First-principles data

Formula; Symmetry; Case; Functional; Remark; Result; lab value
CdI2-type NiO₂; -; uniaxial strain ∥ [0001]: +3%; HSE06+D3; -; "computed minimum vertical band gap 2.942 eV; directionally averaged hole effective mass (harmonic mean) 1.909 m_0"; -
rhombohedral Pb₃ZnS₂Se₂; #160; -; HSE06 hybrid DFT; -; computed minimum vertical band gap 0.751 eV; -
tetragonal CdSn₃O₄; #107; at 8 gigapascals; PBE0; -; computed minimum vertical band gap 2.296 eV; -
monoclinic BaSrBi₄O₁₂; #12; +1.6% biaxial strain parallel to (001), zero out-of-plane strain; HSE06 hybrid DFT; -; computed minimum vertical band gap 2.611 eV; -
monoclinic SnGe₅SeTe₅; #6; -; GW (G₀W₀@r2SCAN); -; computed minimum vertical band gap 0.658 eV; -
hexagonal YTeF; #194; -; HSE06 hybrid DFT; -; computed minimum vertical band gap 1.745 eV; -
monoclinic Ca₄H₆BrCl; #12; uniaxial strain ∥ [010]: +1.5%; r2SCAN meta-GGA; -; computed minimum vertical band gap 2.338 eV; -
orthorhombic Ag₂GeS₃; #36; uniaxial strain ∥ [010]: -1.2%; LC-ωPBE; -; computed minimum vertical band gap 6.939 eV; unstrained Ag2GeS3 (Cmc21): smallest direct gap = 2.13 eV (powder, UV-vis diffuse reflectance)
Mg2SiO4; P-3m1; -0.8% biaxial strain in the (0001) plane; rMS-RPBEl; -; computed minimum vertical band gap 5.200 eV; unstrained Mg2SiO4 (Pnma): optical gap = 8.4 eV (optical absorption and reflectivity)
Ga5Al3As8; Cm; at 4 GPa; PBE0@PBE; -; computed minimum vertical band gap 2.450 eV; -
monoclinic Ge₂Sb₄SeTe₇; #6; -; HSE06 hybrid DFT; -; computed minimum vertical band gap 0.388 eV; -
tetragonal Sr₂Ca₂Sb₂Se; #139; -; WC; -; computed minimum vertical band gap 1.015 eV; -
Ag4ScGaB2S8; C2; -; AM05; -; computed minimum vertical band gap 1.974 eV; -
orthorhombic Hf₃ZrO₈; #38; +3% biaxial strain parallel to (001), zero out-of-plane strain; HSE06 hybrid DFT; -; computed minimum vertical band gap 5.686 eV; -
C2HgN2Te2; C2/m; -; HSE06+D3; -; "computed minimum vertical band gap 2.412 eV; directionally averaged hole effective mass (harmonic mean) 0.839 m_0"; -
orthorhombic Cu₂SnTe₃; #44; -; HSE12s; doubtful; computed minimum vertical band gap 0.401 eV; -
rhombohedral Lu₃InO₆; #148; -; GGA-PBEsol; -; computed minimum vertical band gap 3.276 eV; -
tetragonal CdZn₃Se₄; #121; -; B3PW91; -; computed minimum vertical band gap 2.276 eV; CdZn3Se4 (alloy, F-43m): band gap = 2.46 eV (film, 15 K, photoluminescence)
triclinic C₆H₂B₂Cl₂Se₄; #2; -; r2SCAN+D4; -; computed minimum vertical band gap 3.251 eV; -
monoclinic Cu2GeS3; Cc; +3.38% shear strain between [001] and [010]; GGA-PBEsol; -; computed minimum vertical band gap 0.192 eV; unstrained Cu2GeS3 (Cc): band gap = 1.59 eV (exciton photoluminescence)
orthorhombic Sc₂S₃; #70; at 1.5 gigapascals; HSE06 hybrid DFT; -; "computed minimum vertical band gap 1.941 eV; directionally averaged hole effective mass (harmonic mean) 0.445 m_0"; Sc2S3 (Fddd) at ambient pressure: band gap = 2.8 eV
triclinic Li₂ZnBr₂I₂; #1; uniaxial strain ∥ [010]: -1%; r2SCAN meta-GGA; -; computed minimum vertical band gap 4.016 eV; -
In3GaPAs3; Cm; -2% biaxial strain in the (001) plane; evGW@r2SCAN; -; computed minimum vertical band gap 0.739 eV; -
high-pressure UO₃; -; -; HSE06 hybrid DFT; -; computed minimum vertical band gap 4.079 eV; UO3 (P21): band gap = 2.17 eV (experimental value quoted from Idriss)